Calculated properties

Task: estimate the GGA-PBEsol result for a neutral Pt vacancy (site 2 of 7) in Co3Pt13 (space group Amm2) (32-atom cell).
Answer: density of states within about 0.4 eV of the Fermi level 1.318 states/eV per atom, spin polarisation near the Fermi level -31.29 %, net spin moment of the cell 19.44 μB and largest spin moment on one atom 2.138 μB

Q: What does HSE give for a neutral Te-on-Cu antisite in CuCo2Te4 (space group I41/amd) (28-atom cell, from the pure elements) (remark: doubtful: it includes the strain energy of another functional's geometry)?
A: The formation energy is 2.83 eV.

Task: estimate the SG4 result for Ag3Cu2InSn2 (space group Pm).
Answer: density of states within about 0.4 eV of the Fermi level 0.326 states/eV per atom

Task: estimate the BEEF-vdW result for a 2D slab of TiMoS4 (space group Cm, no. 8) (1 ML).
Answer: cleavage energy 0.25 J/m2

Q: What does GGA-PBEsol give for ThCr2Si2-type BaRu2As2 (101) (film 3.9 angstroms in thickness)?
A: The surface energy is 1.39 J/m2.

Task: estimate the r²SCAN+rVV10 result for a W_Cr center in K2MgH4Cr2O10 (space group P-1, no. 2) (1 of 6 replaced) (remark: doubtful: it includes the strain energy of another functional's geometry).
Answer: substitution energy -1.64 eV

Q: What does LDA give for the (10-10) surface of TiPo (space group P63/mmc) (12.9 Å film)?
A: The work function is 3.93 eV.

Task: estimate the HSE result for Si substituting for O (site 1 of 2) in 6H-BaFeO3 (space group P63/mmc) (1 in 18).
Answer: density of states within about 0.4 eV of the Fermi level 0.014 states/eV per atom, net spin moment of the cell 22 μB and largest spin moment on one atom 4.045 μB

Q: What does SevenNet-l3i5 (machine-learned potential) give for FeSnPb (space group Ima2, no. 46)?
A: The formation energy is 0.21 eV/atom.

Q: What does r²SCAN give for HfZrGa2 (space group I-4m2, no. 119)?
A: The density of states within about 0.2 eV of the Fermi level is 0.466 states/eV per atom.

Task: estimate the r²SCAN result for a S_P center in AgIn3P2Te2 (space group P-4m2, no. 115) (1 of 8 replaced).
Answer: substitution energy 0.11 eV

Q: What does GGA-PBEsol give for the (100) surface of HfPt2Cu (space group Pmmn) (9.1 Å film)?
A: The density of states within about 0.2 eV of the Fermi level is 0.370 states/eV per atom.

Q: What does rev-vdW-DF2 give for a V_In[0] center in BaYIn2 (space group P4/mmm, no. 123) (32 atoms per supercell)?
A: The density of states within about 0.4 eV of the Fermi level is 0.718 states/eV per atom.

Q: What does LDA give for La4InGa2 (space group R-3m, no. 166)?
A: The computed band gap is 0.00 eV.

Q: What does PET-OMAD-S (machine-learned potential) give for Zr2AlN (space group R-3m, no. 166)?
A: The volume is 16.1 Å³/atom.

Q: What does GGA-PBEsol give for a neutral Y vacancy (16-fold site) in Y2Rh5P2 (space group P4/mmm) (36-atom cell)?
A: The density of states within about 0.4 eV of the Fermi level is 0.538 states/eV per atom.

Q: What does HSE give for BeZn4S5 (space group R3m, no. 160)?
A: The electron effective mass is 0.22 m_e.

Task: estimate the r²SCAN result for a neutral I vacancy (next to 2 Ag) in BaAgI3 (space group C2/m) (30-atom cell) (remark: doubtful).
Answer: net spin moment of the cell 0.970 μB

Task: estimate the GGA-PBEsol result for a Pb_Ga center in Ta10Ga6C (space group P-31m, no. 162) (1 of 12 replaced).
Answer: density of states within about 0.4 eV of the Fermi level 0.436 states/eV per atom

Task: estimate the r²SCAN result for IrRhIn2 (space group P4/mmm, no. 123).
Answer: lattice constant a 4.591 Å and lattice constant c 3.151 Å

Task: estimate the SCAN+rVV10 result for CoPtCu2 (space group I-4m2, no. 119) (remark: doubtful: the run may have ended in a false, metastable or unconverged electronic or spin state).
Answer: magnetic moment 0.61 μB/atom

Task: estimate the HSE result for a Cu_Zn[0] center in Mg3Cu2Zn2P4 (space group P-3m1, no. 164) (33 atoms per supercell, pure elements as reference) (remark: doubtful: it includes the strain energy of another functional's geometry).
Answer: formation energy 0.11 eV

Task: estimate the LDA result for Ga2Si2O7 (space group C2/m, no. 12).
Answer: computed widest gap near the Fermi level 3.673 eV and computed gap between filled and empty levels 3.673 eV

Q: What does vdW-DF3-opt2 give for Zr2CoNiBi2 (space group P-4m2, no. 115)?
A: The density of states within about 0.4 eV of the Fermi level is 0.518 states/eV per atom.

Task: estimate the N12 result for Ta6W5Ru (001) (space group Immm, no. 71) (film 20.3 angstroms in thickness) (remark: doubtful: it includes the strain energy of another functional's geometry).
Answer: surface energy 3.36 J/m2

Q: What does r²SCAN give for In2S3 (010) (space group Fddd, no. 70) (film 10.7 angstroms in thickness)?
A: The computed band gap is 1.38 eV.
Experimentally, bulk In2S3 (beta, tetragonal, I41/amd) has a band gap of 2.0 eV (single crystal, optical absorption).

Q: What does r²SCAN give for a Se_P center (site 3 of 10) in SrSi7P10 (space group P1, no. 1) (1 of 20 replaced)?
A: The substitution energy is 0.77 eV.

Q: What does r²SCAN give for a Sn_Ga center in TlSe-type InGaSe2 (space group I4/mcm, no. 140) (1 of 8 replaced)?
A: The density of states within about 0.4 eV of the Fermi level is 0.065 states/eV per atom.

Task: estimate the GGA-PBEsol result for ScHfSn (100) (space group P4/nmm, no. 129) (film 12.5 angstroms in thickness).
Answer: surface energy 1.69 J/m2

Q: What does HSE give for YScCu2O2Se2 (space group P4mm)?
A: The computed widest gap near the Fermi level is 2.144 eV and the computed gap between filled and empty levels is 2.144 eV.

Task: estimate the MACE-MPA-0 (machine-learned potential) result for a Nb_Al[0] center in AlNbO4 (space group P2/c, no. 13) (48 atoms per supercell, pure elements as reference).
Answer: formation energy 0.34 eV

Task: estimate the r²SCAN result for ScTi2Ni3 (space group P4/mmm, no. 123).
Answer: computed band gap 0.00 eV